Formula; Space group; Case; Functional; Remark; Result; measured
Ca₂ThTeS₃; Amm2, #38; -; r2SCAN+D3(BJ)-ATM; -; cell volume per atom 28.5 Å³/atom; -
WMoO₆; R3m, #160; at 6 GPa; revPBE0; without LO-TO splitting; highest optical phonon frequency at Γ 1122 cm^-1; -
Ti2NbTe2; I4/mmm; on the lattice of Hf2NbTe2; r2SCAN+D3(BJ); -; lowest zone-center optical phonon frequency (negative if imaginary) 11.79 cm^-1; -
Y2S2Te; Immm; -; DFT (PBEsol); -; highest Γ-point phonon frequency of the simulation cell 315.8 cm^-1; -
NaMnSb; P4/nmm; -0.5% uniaxial strain along [100]; HSE06 hybrid DFT; -; "lattice parameter c 7.217 angstrom; calculated density 4.077 g/cm^3; average distance from each atom to its closest neighbor 2.934 angstrom; distance from manganese to the closest atom in its first coordination shell 2.828 angstrom; longest Mn–X distance (X = first-shell neighbor) 2.834 angstrom; average transverse strain 0.090 %"; unstrained NaMnSb (Cu2Sb type, P4/nmm): a = 4.478, c = 7.557 Å, density 4.39 g/cm³ (measured density)
Ca₄Po₃Te; Pm-3m, #221; -; r2SCAN+D3(BJ)-ATM; -; cell volume per atom 33.7 Å³/atom; -
Rh₃Pd; I4/mmm, #139; -; DFT (PBEsol); -; cell volume per atom 13.7 Å³/atom; -
Mo₃TiC₂Ge₂; P3m1, #156; -; r2SCAN+SOC; -; formation energy from the elements -0.33 eV per atom; -
AgLuZn; P-62m; -; DFT (PBEsol); -; B0 90 GPa; -
SrGe2S3; P-3m1; -; HSE06 hybrid DFT; -; conduction-band effective mass 0.26 mₑ; -
strontium stannate (SrSnO₃); Imma, #74; +1.5% shear strain between [010] and [100]; DD-RSH-CAM; -; computed band-gap energy 4.92 eV; unstrained SrSnO3 (Pnma): band gap 4.1 eV
ZnGeTe2; R3m; -; r2SCAN+rVV10; -; conduction-band effective mass 0.21 mₑ; -
Ba4Pd4Te3Se; Imm2; +3% biaxial strain in the (010) plane, other dimensions held; DFT (PBEsol); -; "density of states N(E) averaged over approximately EF ± 0.4 eV 0.083 states/eV per atom; strain energy 25.06 meV per atom; mean in-plane stress (negative in compression) 4.558 GPa"; -
Ba2Nb2O7; C2/m; at 16 GPa; r2SCANh; -; computed lowest direct band-gap energy E_dir 3.936 eV; -
Ti2NSb; P63/mmc; -; PBEsol+DMFT; -; computed band-gap energy 0.00 eV; -
Cu₂InAuSn₂; P-4m2, #115; -; HISS; -; lowest zone-center optical phonon frequency (negative if imaginary) 51.74 cm^-1; -
SnPbSeTe; Pmm2, #25; -; rVV10; -; computed band-gap energy 0.00 eV; -
MgGeSb₂O₈; C2/m, #12; -; MVS; doubtful; direction-averaged hole mass mh (harmonic mean) 1.496 mₑ; -
Zr3CuAl3Si2; P-62m; -; PET-MAD-S 1.6 (machine-learned potential); -; "elastic stiffness constant C44 97.44 GPa; Poisson's ratio (Voigt–Reuss–Hill average) 0.281; polycrystalline P-wave velocity 6.256 km/s; transverse acoustic velocity vT in polycrystalline form 3.451 km/s; Debye temperature ΘD from the average sound velocity 449.0 K"; -
In₃BSb₄; I-42m, #121; -; r2SCAN meta-GGA; -; "calculated density 5.819 g/cm^3; average distance from each atom to its closest neighbor 2.515 angstrom; a-axis length 6.244 angstrom; lattice parameter c 12.33 angstrom; ⟨dNN⟩ (B site, 4-fold coordination) 2.321 angstrom"; -
rutile ruthenium dioxide; -; +3% biaxial strain in the (110) plane, other dimensions held; DFT (PBEsol); -; "density of states N(E) averaged over approximately EF ± 0.2 eV 0.634 states/eV per atom; strain energy 40.61 meV per atom; mean in-plane stress (negative in compression) 19.45 GPa"; -
La₂ZrNbGe₂; Immm, #71; -; DFT (PBEsol); -; B0 70 GPa; -
WTiMoS₆; P3m1, #156; -; r2SCAN+D3(BJ); -; formation energy from the elements -1.15 eV per atom; -
Sc₂S₂Se; R-3m, #166; -; r2SCAN+rVV10+SOC; -; formation energy from the elements -2.12 eV per atom; -